First-principles data

[PBEsol] TaNb10 (space group C2/m, No. 12): bulk modulus = 185 GPa
[r²SCAN] Sc3AlGe2Se2 (space group I4/mmm, No. 139): bulk modulus = 81 GPa
[SevenNet-0 (machine-learned potential)] Zr2Ni4ZnAl (space group P-3m1, No. 164): bulk modulus = 152 GPa
[PET-OMat-S (machine-learned potential)] HfNb2Ge (space group Cmcm, No. 63): bulk modulus = 154 GPa
[r2SCAN+D3(BJ)] Bi2Te3 (space group Cm, No. 8): bulk modulus = 28 GPa [experimental value: Bi2Te3 (R-3m): bulk modulus 28.1 GPa (powder, equation-of-state fit below 3.2 GPa)]
[PBEsol] ScV2B6 (space group P6/mmm, No. 191): bulk modulus = 261 GPa
[MACE-MPA-0 (machine-learned potential)] MgHfZrAg (space group P4mm, No. 99): bulk modulus = 74 GPa
[GFN1-xTB (tight binding)] In6PAs5 (space group Cm): bulk modulus = 55 GPa
[PET-MAD-S 1.6 (machine-learned potential)] Ca2Zn7In (space group P-4m2, No. 115): bulk modulus = 56 GPa
[MACE-MPA-0 (machine-learned potential)] Fe3Pt5Ni2 (space group P2/m, No. 10): bulk modulus = 212 GPa
[MACE-MPA-0 (machine-learned potential)] Pd4CuNiIn6 (space group I4/mmm): bulk modulus = 103 GPa
[Stillinger-Weber (force field)] Hg8Zn4Se6Te3S3 (space group Cm, No. 8): bulk modulus = 58 GPa
[r²SCAN] NbCrGaC (space group P63mc, No. 186): bulk modulus = 186 GPa
[PBEsol] Cr2Ta2C3 (space group C2/m, No. 12): bulk modulus = 269 GPa
[PET-OMAD-S+D3(BJ) (machine-learned potential)] AlGa3Te2SSe (space group Cm): bulk modulus = 34 GPa
[r²SCAN] InAu2SbBi2 (space group R3m): bulk modulus = 69 GPa